crystal  space group  system  theory  result  experiment
CuRu5Ni4  P4/mmm, No. 123  -  r2SCAN  density 10.96 g/cm³; mean distance to the nearest neighbour 2.562 Å; lattice constant a 2.576 Å; lattice constant c 18.36 Å; mean distance from the Ru site to its 12 nearest neighbours 2.583 Å  -
MoNiO4  Cmcm, No. 63  spiral order, spins rotating in 90° steps  HSE06  calculated band gap 4.1 eV  MoNiO4 (monoclinic alpha-MoNiO4, C2/m): band gap = 2.35 eV (powder, UV-Vis absorption)
VHf2S2Se4  P3m1, No. 156  -  rev-vdW-DF2  density 6.524 g/cm³; mean distance to the nearest neighbour 2.560 Å; lattice constant a 3.598 Å; lattice constant c 17.89 Å; mean distance from the V site to its 6 nearest neighbours 2.491 Å  -
CoTaSi  P-42m, No. 111  -  LDA  reflectance at 589 nm 47.77 %; refractive index at 589 nm 4.623; extinction coefficient at 589 nm 1.947; extinction coefficient at 193 nm 2.699  -
Pt3SnSe8  C2/m, No. 12  +2.25% shear deformation between [010] and [100]  r2SCAN+D3(BJ)  mean distance to the nearest neighbour 2.530 Å; shortest distance from Se to its first shell of neighbours 2.516 Å; longest distance from Se to its first shell of neighbours 2.694 Å  -
Na3SbS4  I-43m  -  PBEsol  static dielectric constant 13  -
SnCoO3  R-3, No. 148  uniaxial strain ε = -1% along [0001]  PBEsol  calculated band gap 0.0 eV  -
AlGa2As2Sb  P3m1, No. 156  -  HSE06  mean electron effective mass 0.07 m_e  -